| Crystal | Space group | Case | Method | Remark | Result | measured |
|---|---|---|---|---|---|---|
| tetragonal As4 Cd1 Ge1 In2 | I-42m, tetragonal | (100) surface, thickness t = 9.0 Å | HSE06 | - | electron affinity 4.26 eV | - |
| trigonal Pt1 Te4 Ti1 | P-3m1, trigonal | Sb-on-Pt substitution, site fraction 1/4 | rVV10 | - | substitution energy 1.58 eV | - |
| Cs2CuAuBr6 | I4/mmm | (100) surface, 3.8 Å film | r2SCAN | - | ionization potential 5.30 eV | - |
| tetragonal Co3 Fe1 Sc4 | I4/mmm, tetragonal | (100) surface, thickness t = 8.7 Å | HISS | - | work function 3.89 eV | - |
| monoclinic Se2 Si1 | P21/c, monoclinic | Bi-on-Se substitution (site 2 of 4), site fraction 1/16 | r2SCAN+D4 | - | net spin moment of the cell 1 μB; largest spin moment on one atom 0.323 μB | - |
| In2AlAs2Sb | Cm | (010) surface, 4.3 Å film | PET-OMAD-S (machine-learned potential) | - | surface energy 0.47 J/m2 | - |
| 3R-GaSe | - | Zr-on-Ga substitution (site 1 of 2), site fraction 1/14 | DD-r2SCANH | doubtful: the run may have ended in a false, metastable or unconverged electronic or spin state | computed widest gap near the Fermi level 1.166 eV; computed gap between filled and empty levels 0.000 eV | undoped GaSe (R3m): band gap = 2.0 eV |
| trigonal Al1 Hf1 Ni1 Pd1 | P-3m1, trigonal | neutral interstitial Al, simulation box of 32 atoms | r2SCAN+SOC | - | density of states within about 0.4 eV of the Fermi level 0.464 states/eV per atom | - |
| Y4CuIn | P21/m | - | N12 | - | density of states within about 0.4 eV of the Fermi level 1.050 states/eV per atom | - |
| tetragonal O1 V1 | P4/nmm, tetragonal | neutral vanadium vacancy, simulation box of 32 atoms | HSE06 | doubtful | net spin moment of the cell 11 μB; largest spin moment on one atom 2.514 μB | - |
| hexagonal As1 Ca2 Cu2 Sb1 | P-6m2, hexagonal | (11-20) surface, thickness t = 4.3 Å | HSE06 | - | ionization potential 4.36 eV | - |
| C14 NbCo2 | - | Fe-on-Co substitution (site 1 of 2), site fraction 1/24 | r2SCAN | - | substitution energy 0.07 eV | - |
| monoclinic Cu1 Pt5 | C2/m, monoclinic | - | vdW-DF3-opt1 | - | density of states within about 0.2 eV of the Fermi level 1.190 states/eV per atom | - |
| cubic Be1 S4 Zn3 | P-43m, cubic | neutral S vacancy, simulation box of 32 atoms | r2SCAN | - | mean outward shift of the defect site's first shell of neighbours -0.219 Å; largest shift of a host atom 0.510 Å | - |
| trigonal Hf1 Mo2 N4 Nb1 | P3m1, trigonal | - | HSE06 | - | density of states within about 0.4 eV of the Fermi level 0.401 states/eV per atom | - |
| Cu3AgGa2Al2Te8 | C2 | - | r2SCAN | doubtful | electron effective mass 0.13 m_e | - |